crystal & space group & case & theory & remark & result & experiment \\
\hline
TiSi2-type titanium digermanide & - & +3% strain applied along the [010] axis & r2SCAN meta-GGA & - & atomic volume 16 Å³ per atom & unstrained TiGe2 (Fddd): volume 15.97 Å³/atom (diffraction) \\
Si$_2$CSn & Pmm2 & external pressure of 4.5 GPa & PET-OMat-S (machine-learned potential) & - & atomic volume 17 Å³ per atom & - \\
AgAu & P2$_1$/m & - & MACE-MPA-0 (machine-learned potential) & - & formation energy from the elements -0.1 eV/atom & Ag0.5Au0.5 (alloy, Fm-3m): formation enthalpy -0.95 kcal/mol (solid solution) \\
Cu$_2$InYO$_2$Se$_2$ & P4mm & - & r2SCAN meta-GGA & - & mean density of states in a window of roughly ±0.2 eV centred on E$_F$ 0.187 states/eV per atom & - \\
CoCdF$_5$ & Immm & spin-restricted & GGA-PBEsol & doubtful: two programs disagree under PBEsol & energy difference ΔE relative to the calculation started from ferromagnetic (FM) order 99.45 meV per Co atom & - \\
magnesium dicarbide & P4$_2$/mnm & (001) in-plane biaxial strain of +1.6%, no out-of-plane cell relaxation & MS2 & - & calculated minimum vertical band gap 3.176 eV & - \\
InGa2 & I4/mmm & +1% biaxial strain in the (001) plane & PET-OMat-S (machine-learned potential) & - & energy relative to the unstrained structure 0.609 meV/atom; average in-plane normal stress (+ tensile, − compressive) 0.441 GPa & - \\
Zn$_2$BeMgO$_4$ & I$\bar{4}$2m & - & r2SCAN meta-GGA & - & calculated minimum vertical band gap 2.764 eV & - \\
Al$_2$InYN$_4$ & C2/m & - & SCAN+rVV10 & - & atomic volume 11 Å³ per atom & - \\
CdNi$_8$ & I4/mmm & - & HISS & doubtful: the cell isn't fully relaxed & atomic volume 13 Å³ per atom & - \\
Ni$_2$Pt$_2$RuMn & P2/m & - & PET-OMat-S (machine-learned potential) & - & atomic volume 13 Å³ per atom & - \\
SnPb$_3$Te$_3$S & Cm & - & SCAN & - & calculated minimum vertical band gap 0.695 eV & - \\
VHfO$_4$ & I4$_1$md & +1.5% strain along [100], no Poisson relaxation & r2SCAN meta-GGA & - & mean density of states in a window of roughly ±0.4 eV centred on E$_F$ 0.250 states/eV per atom; spin polarization near the Fermi level 99.96 %; largest local magnetic moment (spin contribution) 1.057 μ_B; energy relative to the unstrained structure 3.262 meV/atom; longitudinal stress in uniaxial tension (+) or compression (−) 6.594 GPa & - \\
YSeS & Cm & - & GGA-PBEsol & without LO-TO splitting & maximum zone-center phonon frequency (no LO-TO splitting) 391 cm⁻¹ & - \\
VTi$_3$C$_2$P$_2$ & P$\bar{3}$m1 & - & DFT-LDA & - & mean density of states in a window of roughly ±0.4 eV centred on E$_F$ 0.459 states/eV per atom & - \\
BeHg$_3$S$_2$Se$_2$ & Cmm2 & - & HLE17 & - & calculated electronic band gap 0.8 eV & - \\